Calculated properties

Formula	Space group	System	measured	Method	Remark	Result
Ir-Pd-Cu-Ga compound IrPdCuGa	F4̄3m	at 10 GPa	-	DFT-r2SCAN	-	density of states within about 0.2 eV of the Fermi energy 0.321 states/eV per atom; mean carrier speed at the Fermi energy 6.105 10⁵ m/s
Mg2Pb4S5Se	Pmm2	-	-	DFT-r2SCAN	-	enthalpy of formation -0.9 eV/atom
La₂SeF₂Cl₂	R3̄m	+1.2% uniaxial strain along [1-100]	-	rVV10	-	strain energy 0.917 meV per atom; uniaxial stress σ (positive in tension) 1.063 GPa
sodium mercury indium telluride (Na₃Hg₂In₃Te₈)	P4̄	-	-	DFT-HSE06	-	enthalpy of formation -0.6 eV/atom
Al2PAs	P-4m2	-1.2% uniaxial strain along [001]	-	GFN1-xTB (tight binding)	-	mean atomic volume 21 Å^3/atom
orthorhombic copper metagermanate	Pmma	-1% uniaxial strain along [010]	unstrained CuGeO3 (Pmma): optical gap 3.5 eV (roughly, at an unstated temperature, from the absorption edge)	TPSSh	not the ground state	calculated E_gap 1.9 eV
gallium aluminum arsenide (Ga₄AlAs₅)	I4̄	-	-	DFT-PBEsol	-	mean atomic volume 23 Å^3/atom
barium technetium hydride (Ba₂TcH₇)	Cm	+2.25% shear strain between [001] and [010]	-	DFT-PBEsol	-	strain energy 0.167 meV per atom; shear stress 0.173 GPa